First-principles data

crystal & space group & system & observed & functional & remark & result \\
\hline
LaTlSeTe & #160 & substitutional S on the Te site ($\mathrm{S_{Te}}$), 7.69% S & - & M06-HF & - & computed maximum bandgap in the neighbourhood of the Fermi energy 6.900 eV; computed HOMO-LUMO energy gap ΔE$_{HL}$ 6.900 eV \\
Y2PdGa & P4/mmm & (110) surface, 7.4 Å film & - & WC & doubtful & density of states within about 0.2 eV of the Fermi energy 0.903 states/eV per atom \\
Zr$_3$SiGe$_2$ & #15 & - & - & TPSS & doubtful: it includes the strain energy of another functional's geometry & mixing energy relative to ZrSi and ZrGe in the Cmcm structure 9.428 meV per atom \\
TaMo$_2$Si$_2$C$_5$ & #156 & neutral vacant C site ($\mathrm{Va_{C}}$) (site 2 of 5), 40-atom cell, from the pure elements & - & PET-OMat-S (machine-learned potential) & - & energy of formation 0.51 eV \\
Pb$_2$CdSnSe$_4$ & #166 & neutral Pb-on-Sn antisite defect ($\mathrm{Pb_{Sn}}$), 32-atom cell, from the pure elements & - & mBEEF & doubtful: it includes the strain energy of another functional's geometry & energy of formation -0.42 eV \\
Y$_2$CF$_2$ & #164 & - & - & HSE & - & computed minimum direct band gap 2.152 eV \\
ZrTiSn & I4/mmm & (100) surface, 5.9 Å film & - & GGA-PBEsol & - & average nearest-neighbor distance 2.831 Å; slab thickness between the outermost nuclei 4.241 Å; minimum interatomic distance 2.718 Å \\
B20 RuGe & #198 & substitutional S on the Ge site ($\mathrm{S_{Ge}}$), 1 in 16 & - & HSE & - & computed HOMO-LUMO energy gap ΔE$_{HL}$ 0.000 eV; net spin magnetization integrated over the cell 2 Bohr magnetons; highest spin magnetic moment among all atomic sites 0.249 Bohr magnetons \\
Cs$_2$RbIn$_9$ & #119 & - & - & HSE & doubtful: it includes the strain energy of another functional's geometry & mixing energy relative to CsIn$_3$ and RbIn$_3$ in the I$\bar{4}$m2 structure -2.292 meV per atom \\
9M-BaIrO$_3$ & - & substitutional Pb on the Ir site ($\mathrm{Pb_{Ir}}$) (site 4 of 4), 1 in 6 & - & GGA-PBEsol & - & density of states within about 0.4 eV of the Fermi energy 0.472 states/eV per atom; spin polarisation in the vicinity of the Fermi level -1.40 %; net spin magnetization integrated over the cell 0.422 Bohr magnetons; highest spin magnetic moment among all atomic sites 0.101 Bohr magnetons \\
MgPt2In & - & (100) film, about 8 Å thick ({110} on the underlying tetragonal axes), with Al for the outermost In & - & HSE & - & density of states within about 0.2 eV of the Fermi energy 0.298 states/eV per atom \\
Ga$_2$AlN$_2$P & #186 & - & - & LDA & - & density of states within about 0.4 eV of the Fermi energy 0.054 states/eV per atom \\
Na2MgAlF7 & Imma & neutral F vacancy (next to 1 Al), 44-atom cell & - & evGW@r2SCAN & - & computed maximum bandgap in the neighbourhood of the Fermi energy 7.013 eV; computed HOMO-LUMO energy gap ΔE$_{HL}$ 4.624 eV \\
Nb$_5$Si$_3$ & #69 & substitutional Cr on the Nb site ($\mathrm{Cr_{Nb}}$) (4-fold site), 1 in 20 & - & HSE & - & density of states within about 0.4 eV of the Fermi energy 0.309 states/eV per atom; spin polarisation in the vicinity of the Fermi level 7.75 %; net spin magnetization integrated over the cell 2.026 Bohr magnetons; highest spin magnetic moment among all atomic sites 2.956 Bohr magnetons \\
NiAuSnBi & P3m1 & (11-20) surface, 4.2 Å film & - & HSE & - & computed band-gap energy 0.00 eV \\
IrCu(100) surface & #12 & 17.1 Å film & - & MS-B86bl & doubtful: it includes the strain energy of another functional's geometry & specific surface energy 1.93 J/m^2 \\
Ag6InGa8 & R-3 & neutral Ag-on-Ga antisite (9-fold site), 30-atom cell & - & HISS & doubtful & density of states within about 0.4 eV of the Fermi energy 0.233 states/eV per atom \\
Cs$_4$CdHgTe$_4$ & #23 & - & - & HSE & - & computed band-gap energy 2.41 eV \\
rutile GeO$_2$ & - & substitutional Ta on the Ge site ($\mathrm{Ta_{Ge}}$), 1 in 8 & undoped GeO2 (rutile, P42/mnm): band gap 4.68 eV (10 K, optical absorption) & TASK & - & computed maximum bandgap in the neighbourhood of the Fermi energy 2.901 eV; computed HOMO-LUMO energy gap ΔE$_{HL}$ 0.037 eV \\
Bi$_2$Sb$_2$Se$_3$Te$_3$ & - & neutral Sb-on-Te antisite defect ($\mathrm{Sb_{Te}}$) (3-fold site) in a sheet, 20-atom cell & - & HISS & doubtful & electron affinity 5.16 eV \\
Ti$_2$Ir$_3$Rh$_3$ & #187 & neutral Ir-on-Rh antisite defect ($\mathrm{Ir_{Rh}}$), 24-atom cell & - & r²SCAN & - & density of states within about 0.4 eV of the Fermi energy 0.751 states/eV per atom \\
BiSbSeTe$_2$ & #166 & - & - & HISS+SOC & doubtful: the gap is so narrow that the bands may be crossed or inverted & computed band-gap energy 0.10 eV \\
Pt3Pd2Ga & C2/m & (010) surface, 4.2 Å film & - & GGA-PBEsol & - & vacuum work function 5.05 eV \\
RuRhCr$_2$P$_4$ & #6 & - & - & MACE-MPA-0 (machine-learned potential) & not the ground state & shear modulus (VRH average) 87.33 GPa; VRH-averaged elastic modulus E 220.8 GPa; largest normal-mode wavenumber at the simulation cell's Brillouin-zone center 359.5 cm-1; Poisson's ratio ν$_H$ in the Hill approximation 0.264; longitudinal wave velocity of the polycrystalline aggregate 6.285 km s⁻¹; transverse acoustic velocity v$_T$ in polycrystalline form 3.558 km s⁻¹ \\
tetragonal SrMoO$_4$ & - & substitutional K on the Sr site ($\mathrm{K_{Sr}}$), 1 in 8 & - & LDA & doubtful: it includes the strain energy of another functional's geometry & energy of substitution 5.64 eV \\
Ni$_5$Cu$_6$(100) surface & #12 & 12.2 Å film & - & LDA & - & density of states within about 0.2 eV of the Fermi energy 1.290 states/eV per atom \\
LaNi2Ga & P63/mmc & - & - & HSE & - & computed band-gap energy 0.00 eV \\
Mg$_5$PbNb$_2$Ir$_8$ & #123 & far pair & - & r²SCAN & doubtful: the average over energy may be far from the value at the Fermi level itself, and can even change the other way & density of states within about 0.4 eV of the Fermi energy 0.374 states/eV per atom \\
Hf$_2$RuAl$_3$ & #166 & neutral interstitial C atom ($\mathrm{C_{i}}$), 24-atom cell & - & MN15-L & - & density of states within about 0.4 eV of the Fermi energy 0.614 states/eV per atom \\
1T-PtSe$_2$ & #164 & substitutional Ge on the Pt site ($\mathrm{Ge_{Pt}}$), 1 in 9 & - & r2SCAN+D3(BJ) & - & length of lattice vector a 3.699 Å; c-axis length 5.479 Å; average distance from the dopant site to its 6 nearest neighbors 2.549 Å; relative variation of the volume per atom 2.400 % \\
Rb2MgZnAu2Te4 & C222 & - & - & GGA-PBEsol & - & directionally averaged hole effective mass (harmonic mean) 0.588 mₑ; mixing energy relative to RbMgAuTe$_2$ and RbZnAuTe$_2$ in the Cmme structure -0.620 meV per atom \\
Sc6RuTe2 & P-62m & - & - & PET-OMAD-S (machine-learned potential) & - & heat of formation -0.77 eV per atom \\